First-principles data

rock-salt cadmium(II) telluride (Fm-3m) (+1% biaxial strain parallel to (001)) was studied in SevenNet-l3i5 (machine-learned potential), where its volume per atom equals 29.2 Å3/atom. As measured, unstrained CdTe (F-43m) has a volume of 34.01 Å³/atom (diffraction).